Computed values

formula	space group	case	theory	remark	result	experimental value
MnSrAs2	I4/mmm, No. 139	pressure: 1.5 GPa	SevenNet-0 (machine-learned potential)	-	volume 20.8 Å³/atom	-
As4SeO7	P-1, No. 2	-	MACE-MPA-0+D3(BJ) (machine-learned potential)	-	shear modulus (Hill average) 10.20 GPa; Young's modulus (Hill average) 26.70 GPa; Poisson's ratio (Hill average) 0.308	-
CuCoRu6	Pm-3, No. 200	-	PBEsol	-	energy of formation 0.43 eV/atom	-
GaLiS2	I-42d, No. 122	-	HSE06	-	calculated smallest direct gap 4.277 eV; median energy of the optical transitions 7.933 eV	GaLiS2 (Pna21): band gap = 3.93 eV (300 K, optical absorption)
Ga2In4P5As	P3m1, No. 156	uniaxial strain ∥ [1-100]: +4.5%	GFN1-xTB (tight binding)	-	volume 25.4 Å³/atom	-
Sn2CdS3	I4/mmm	-	LDA	-	density of states within about 0.2 eV of the Fermi level 0.077 states/eV per atom; shear modulus (Hill average) 29.09 GPa; Young's modulus (Hill average) 75.61 GPa; elastic constant C11 99.10 GPa; elastic constant C12 59.46 GPa; elastic constant C13 25.27 GPa	-
MnScAsO	P4/nmm, No. 129	up-up-down-down antiferromagnetic order	PBEsol	doubtful	energy relative to the parallel start 48.74 meV per Mn atom	-
NaCl-type InTe	-	uniaxial strain ∥ [111]: -2.4%	r2SCAN-L	-	calculated band gap 0.00 eV	unstrained InTe (tetragonal TlSe-type, I4/mcm): band gap = 0.4 eV (77 K, scanning tunnelling spectroscopy)
C7H9N	C2/c, No. 15	-	MS0	-	calculated band gap 4.12 eV	-
BiAg3Rb2KSb	R3m, No. 160	-	optB88-vdW	-	hole mass (harmonic mean over directions) 0.743 m_e	-
hexagonal delafossite CuScO2	-	+2.4% [1-100]/[11-20] shear strain	PBEsol	-	energy relative to the unstrained cell 1.651 meV/atom; shear stress 1.756 GPa	-
InAsSTe2	Imm2, No. 44	lattice fixed to that of InSbSTe2	HSE06	-	calculated band gap 0.00 eV	-
ordered Hf0.5Zr1.5MoSi2	Amm2, No. 38	(001)-plane biaxial strain: +2%	PBEsol	-	volume 17.1 Å³/atom	-
GaRbAsH	P6_3mc, No. 186	-	MACE-MPA-0+D3(BJ) (machine-learned potential)	without LO-TO splitting	top optical phonon 1483 cm-1	-
MgCd5S3Se3	P3m1, No. 156	-	r2SCAN+D3(BJ)	-	mean electron mass 0.15 m_e	-
Hg3STe2	P1, No. 1	-	r²SCAN	-	volume 30.9 Å³/atom	-
HgAu2SiS3Se	Cm, No. 8	-	PBEsol	-	energy of formation -0.20 eV/atom	-
CaWO4	I41/a	+3% uniaxial strain along [001]	MACE-MPA-0 (machine-learned potential)	-	volume 13.9 Å³/atom	unstrained CaWO4 (I41/a): volume = 13.03 Å³/atom (diffraction)
Mg4SnSiO8	P3m1	+2% uniaxial strain along [1-100]	TASK	-	calculated band gap 4.67 eV	-
CB4Cl6O	R3m, No. 160	-	rev-vdW-DF2	-	calculated band gap 3.95 eV	-
LiCuZnHfS4	P222	+1% uniaxial strain along [010]	HSE06	-	longest distance from Li to its first shell of neighbours 2.405 Å; mean transverse strain -0.355 %	-
Hf2VSeS5	Cm, No. 8	pressure: 1 GPa	r2SCAN+rVV10	-	density of states within about 0.2 eV of the Fermi level 0.192 states/eV per atom; spin polarisation near the Fermi level 89.30 %; largest spin moment on one atom 1.191 μB	-
Al2Co3Zr	P4/mmm, No. 123	-	LDA	-	energy of formation -0.52 eV/atom	-
PdSeBr	C2/m, No. 12	-	MS2	-	hole mass (harmonic mean over directions) 1.556 m_e	-